Computed values

- SrLa2TaS6Cl (P21): DD-r2SCANH with spin-orbit coupling calculated band gap 3.00 eV
- Al5H6C3(PO4)5 (P21): HSE06 hybrid DFT calculated band gap 6.51 eV
- Ti6ON2 (P-31m): HSE06 hybrid DFT calculated band gap 0.00 eV
- Mg3RuO4 (I-43m): HSE06 hybrid DFT calculated band gap 3.27 eV
- EuY2Sc2HfO8(O2)2 (Cm): HSE06 hybrid DFT calculated band gap 2.96 eV
- Cu3O2(BO3) (P21/c): r2SCAN+U+rVV10 calculated band gap 0.16 eV
- As2O5 (Pnma): HSE06 hybrid DFT calculated band gap 2.95 eV
- Ru3GaAs2 (Pnma): HSE06 hybrid DFT calculated band gap 0.00 eV
- Ba6Si2O (P21/c): HSE06 hybrid DFT calculated band gap 0.33 eV
- Be6BPO4N4 (Pnma): r2SCAN+rVV10 calculated band gap 5.89 eV
- InBrF2 (Cc): HSE06 hybrid DFT calculated band gap 3.00 eV
- Ni8OSe15 (P1): HSE06 hybrid DFT calculated band gap 1.49 eV
- MoBTe3 (P-3m1): HSE06 hybrid DFT calculated band gap 1.32 eV
- TlPO4 (Cmcm), start: r²SCAN: GW (G₀W₀@r2SCAN) calculated band gap 3.23 eV
- HgPdO2 (P21/c): HSE06 hybrid DFT calculated band gap 2.41 eV
- Ta2Co2GaSb (Pmc21): HSE06 hybrid DFT calculated band gap 0.00 eV
- Be3AlPON4 (P21): r2SCAN+rVV10 calculated band gap 6.31 eV
- Na3Ga2(PO4)2F3 (Cmcm): HSE06 hybrid DFT calculated band gap 6.06 eV
- NaMo2O5 (C2/m): r2SCANh calculated band gap 0.00 eV
- GdHg3Cd12PS15 (R3m): HSE06 hybrid DFT calculated band gap 1.72 eV
- TlGaSe2 (I4/mcm): DD-r2SCANH with spin-orbit coupling calculated band gap 1.14 eV [experiment: TlGaSe2 (monoclinic, C2/c): band gap 1.95 eV (indirect)]
- BaAg2SiS4 (I-42m): DD-r2SCANH with spin-orbit coupling calculated band gap 2.56 eV [experiment: band gap 2.32 eV (powder, diffuse reflectance)]
- Mg32OTe31 (P-43m): HSE06 hybrid DFT calculated band gap 2.56 eV
- LiSrYbAlSbSe2 (R-3m): HSE06 hybrid DFT calculated band gap 1.35 eV